Calculated properties

[PBE+D4] tetragonal AlBAs2 (P-4m2): volume = 17.9 Å³ per atom
[DFT (LDA)] chalcopyrite CuInTe2: volume = 28.4 Å³ per atom [expt.: volume 29.33 Å³/atom (diffraction)]
[DFT (LDA)] alpha-Tl: volume = 27.3 Å³ per atom [expt.: volume 28.57 Å³/atom (297 K, diffraction)]
[DFT-r2SCAN] Rb3VO8 (I-42m): volume = 15.9 Å³ per atom
[DFT-PBEsol] MgZn2S2Te (P3m1): volume = 23.2 Å³ per atom
[DFT (LDA)] bcc Nb: volume = 17.4 Å³ per atom [expt.: volume 18.56 Å³/atom (diffraction)]
[DFT-PBE] AgAl3 (Cmmm): volume = 16.8 Å³ per atom
[DFT (LDA)] epsilon-Ti2N (P42/mnm), +1.6% uniaxial strain along [110]: volume = 11.9 Å³ per atom [expt.: unstrained Ti2N (P42/mnm): volume 12.37 Å³/atom (diffraction)]
[DFT-PBEsol] cubic TiNi2Sn (Fm-3m): volume = 13.8 Å³ per atom [expt.: volume 14.11 Å³/atom (diffraction)]
[PET-OMAD-S (machine-learned potential)] tetragonal SnMoSe4 (I-4): volume = 29.9 Å³ per atom
[DFT (LDA)] AgSn (P-3m1): volume = 21.0 Å³ per atom
[PW91] hcp Y (P63/mmc), P = 3 GPa: volume = 30.5 Å³ per atom [expt.: Y (P63/mmc) at ambient pressure: volume 33.01 Å³/atom (diffraction)]
[DFT (LDA)] 4H-ZnS (P63mc), initial structure: P63mc: volume = 18.6 Å³ per atom [expt.: volume 19.81 Å³/atom (4-layer polytype, diffraction)]
[DFT-r2SCAN] Ti2AlN (P63/mmc), -2.4% biaxial strain in the (0001) plane: volume = 12.6 Å³ per atom
[r²SCAN+D3(BJ)] 2H-SnS2 (P-3m1), biaxially strained by +1% in the (0001) plane: volume = 23.2 Å³ per atom
[DFT-PBEsol] W3Ni (Pm-3m): volume = 14.4 Å³ per atom
[DFT-r2SCAN] face-centered cubic Pt: volume = 15.3 Å³ per atom [expt.: volume 15.08 Å³/atom (diffraction)]
[DFT-r2SCAN] hexagonal HfMo3N4 (P-6m2): volume = 10.4 Å³ per atom
[DFT-PBEsol] HfSn3O8 (Immm): volume = 12.3 Å³ per atom
[PET-MAD-S 1.6 (machine-learned potential)] rhombohedral Al4C3 (R-3m): volume = 11.5 Å³ per atom [expt.: volume 11.42 Å³/atom (diffraction)]
[PET-MAD-S 1.6 (machine-learned potential)] L12 Au3Ag (Pm-3m): volume = 17.7 Å³ per atom
[DFT-PBE] tetragonal MoSiC2 (P-4m2): volume = 11.9 Å³ per atom
[DFT-r2SCAN] hexagonal TaVC2 (P-6m2): volume = 10.4 Å³ per atom
[SevenNet-l3i5 (machine-learned potential)] tetragonal NbTiMo (I4mm): volume = 16.7 Å³ per atom